At the GW (G₀W₀@PBEsol) level, zinc-blende InP shows a calculated smallest direct gap of 1.142 eV. When it is measured, the band gap is 1.35 eV (cubic (-43m)). At the rev-vdW-DF2 level, BN (Fmm2) shows a calculated smallest direct gap of 4.482 eV. In experiments on BN (hexagonal (h-BN), P63/mmc), the smallest direct gap is 6.45 eV (film, doped, 300 K, photocurrent excitation spectroscopy).